First-principles data

KLi2SbTe4 (space group I-42m)
functional: hybrid DFT (HSE06)
calculated energy gap: 0.82 eV

Pd4Al3Ge (space group No. 146)
functional: DFT (r2SCAN)
density: 8.25 g/cc
signed distance to the hull of all other phases (positive above): 24 meV/atom
E_coh per atom: 4.66 eV per atom
electronic density of states at the Fermi level N(E_F): 0.20 per eV per atom

ZnInGaSnAs2P2 (space group No. 113)
functional: a fit to the RPA's screening (on r²SCAN's bands)
inverse screening length: 1.20 Å⁻¹

Fe2VAl (space group P4/mmm)
functional: DFT (r2SCAN)
ΔH_f: -0.25 eV per atom

Ti3Au4N2 (0001) (space group No. 164)
functional: DFT-PBEsol
electron work function: 5.01 eV

Pb3Sb3O11 (space group Pn-3)
functional: DFT (r2SCAN)
ΔH_f: -1.42 eV per atom

kesterite-type copper cadmium tin sulfide
functional: hybrid DFT (HSE06)
calculated E_g^dir: 1.07 eV
calculated fundamental gap including spin–orbit effects: 1.06 eV
observed: Cu2CdSnS4 (I-42m): band gap 1.45 eV; Cu2CdSnS4 (tetragonal, I-42m): band gap 1.39 eV

CaTbScO4 (space group Pnma)
functional: DFT (r2SCAN)
density: 5.72 g/cc
signed distance to the hull of all other phases (positive above): 29 meV/atom

Y2Zn3 (space group Cmcm), (131) surface
functional: DFT (r2SCAN)
surface energy: 1.12 J/m²

BiAlB2O6 (space group No. 15), neutral oxygen vacancy (V_O), O-rich growth conditions
functional: DFT (r2SCAN)
E_form: 4.08 eV

KIrO2 (space group No. 194)
functional: DFT (r2SCAN)
bulk modulus: 134 GPa

Sr8Ru15P16 (space group P-4m2)
functional: DFT (r2SCAN)
net magnetic moment μ: 0.00 Bohr magnetons per atom